DFT results

r²SCAN+rVV10 predicts that cubic Mg$_3$ZnS$_4$ (P$\bar{4}$3m, No. 215) has a ρ of 2.55 g/cm^3, a formation energy ΔE$_{cp}$ relative to the most competing phases of 56 meV atom⁻¹ and a cohesive energy of 3.89 eV per atom.
r²SCAN+U gives NASICON-type vanadium(III) sulfate a modulus of rigidity of 36 GPa and an E-modulus of 87 GPa.
an optimally tuned hybrid (PBE-based, with a spin-orbit correction) predicts that cubic SnS$_2$ (tin disulfide) (Fd$\bar{3}$m, No. 227) has a calculated direct–fundamental bandgap difference (optimally tuned hybrid functional) of 0.12 eV.
DFT-r2SCAN gives a (02$\bar{2}$1)-oriented surface of trigonal Ni$_2$GaAl$_2$ (P$\bar{3}$m1, No. 164) (without spin polarization) a surface energy per unit area of 1.81 J/m².
Boltzmann equation in r²SCAN+rVV10 predicts that trigonal InGeTe$_3$ (P$\bar{3}$1m, No. 162) (remark: relaxed again to a c axis 7% shorter than its try's) has a relative coherence contribution to the lattice thermal conductivity at room temperature (BTE, r2SCAN) of 6.05 % and a mean relative spectral width of the phonon modes at room temperature from Boltzmann transport theory at the r²SCAN level of 2.78 %.
r²SCAN with independent particles and HSE06's gap, at 589 nm gives orthorhombic BaZn$_2$O$_3$ (Immm, No. 71) (gap: HSE06, wavelength: 589, thickness: 500) a refractive index n at 589 nm (below the direct band gap) of 2.046 and an optical birefringence at λ = 589 nm (provided ħω is below the direct bandgap) of 0.009.
DFT-r2SCAN predicts that a (001)-oriented surface of perovskite dysprosium orthogallate has a surface energy per unit area of 1.59 J/m².
Boltzmann equation in PBEsol gives monoclinic Cu$_2$Ga$_2$Te$_3$S (C2, No. 5) (temperature: 300) a PBEsol-BTE ⟨κ$_{lat}$⟩ at room temperature of 8.24 W/(m·K), a lowest directional κ$_L$ at room temperature from the PBEsol phonon Boltzmann transport equation of 8.08 W/(m·K), a lattice thermal conductivity anisotropy κ$_{max}$/κ$_{min}$ at room temperature (PBEsol, BTE) of 1.05, a phonon ⟨Γ/ω⟩ at room temperature (PBEsol, BTE) of 1.18 % and a ratio of off-diagonal to total phonon thermal conductivity at room temperature in a PBEsol BTE calculation of 0.73 %.
Boltzmann equation in r²SCAN+U, with Sc's mass set to 88.9 predicts that tetragonal YScV$_2$O$_8$ (I$\bar{4}$m2, No. 119) (temperature: 300, mass of: Sc, mass: 88.9) has a Tr(κ$_{ph}$)/3 at room temperature from the phonon Boltzmann equation at the r2SCAN+U level, with one atomic species assigned a different mass of 2.51 W/(m·K), a phonon thermal conductivity κ$_{ph}$ in the best heat-conducting direction at room temperature with the mass of one atomic species altered (Boltzmann transport, r2SCAN with a Hubbard U correction) of 2.70 W/(m·K), a smallest principal value of the lattice thermal conductivity tensor at room temperature from the Boltzmann transport equation with r²SCAN+U and a modified mass for one element of 2.41 W/(m·K), a lattice thermal conductivity anisotropy ratio κ$_{max}$/κ$_{min}$ at room temperature (BTE, r2SCAN+U, one element's mass changed) of 1.12, an isotopically pure κ$_{lat}$ at room temperature (orientational average, phonon BTE, r²SCAN+U, mass substitution on one element) of 2.51 W/(m·K) and a mean relative phonon linewidth at room temperature (BTE, r2SCAN+U, one element's mass changed) of 4.90 %.
PBEsol-1/2 on O 2p gives rhombohedral PbAl$_2$O(BO$_3$)$_2$ (R32, No. 155) (shells: O 2p) a direct-gap offset E$_g$,dir − E$_g$ from PBEsol-1/2 on the oxygen 2p shell of 0.09 eV.
DFT-r2SCAN predicts that tetragonal VPd$_6$Al (P4/mmm, No. 123) has a formation energy per atom of -0.47 eV per atom.
Boltzmann equation in PET-MAD, on a structure that the potential relaxed and DFT didn't predicts that Ag2ZnSnTe4 (I-4) (temperature: 300) has a directionally averaged lattice contribution to the thermal conductivity at room temperature (MLFF + BTE) of 1.94 W/(m·K), a largest eigenvalue of the κ$_l$ tensor at room temperature (MLIP + BTE) of 1.99 W/(m·K), a LTC in the most thermally resistive direction at room temperature from the phonon Boltzmann equation with MLIP force constants of 1.83 W/(m·K), a κ$_L$ anisotropy (max/min) at room temperature from the phonon BTE with an ML potential of 1.09, a κ$_L$,avg (300 K, isotopically pure, BTE, MLIP) of 1.95 W/(m·K) and a MLIP-predicted mean relative line width of the phonon modes at room temperature from the Peierls-Boltzmann equation of 3.09 %.
G0W0@r²SCAN (with r²SCAN's spin-orbit coupling added) predicts that rhombohedral CdZnTe$_2$ (R3m, No. 160) has a calculated smallest direct gap from G0W0 with spin-orbit coupling of 1.64 eV and a lowest direct bandgap relative to the fundamental bandgap (one-shot GW with spin-orbit interaction) of 0.00 eV.
r²SCAN+rVV10 gives rhombohedral In$_3$PTe$_3$ (R3m, No. 160) a ρ of 5.48 g/cm^3, a formation energy ΔE$_{cp}$ relative to the most competing phases of 35 meV atom⁻¹ and a cohesive energy of 3.08 eV per atom.
DFT-r2SCAN gives tetragonal Sr$_2$IrO$_4$ (distrontium iridium tetroxide) (I4/mmm, No. 139) (remark: the magnetic order is undecided) a largest site-resolved magnetic moment of 0.45 Bohr magnetons, a saturation magnetisation μ_0M_s of 0.12 T, a magnitude of the spin polarisation P at the Fermi energy of 69 % and an energy by which FM order is favored over the best competing order of 1 meV per magnetic atom. In experiments on Sr2IrO4 (I41/acd), the saturation moment per atom is 0.02 μB (weak ferromagnetic net moment from canted spins). In experiments on Sr2IrO4 (tetragonal layered perovskite, I41/acd), the ordered moment is 0.36 μB (single crystal, for Ir, single-crystal neutron scattering).
DFT-PBEsol gives tetragonal LaIr$_2$As$_2$ (P4/nmm, No. 129) a ρ of 12.23 g/cm^3, a formation energy ΔE$_{cp}$ relative to the most competing phases of -49 meV atom⁻¹ and a density of states at the Fermi energy of 0.53 per eV per atom.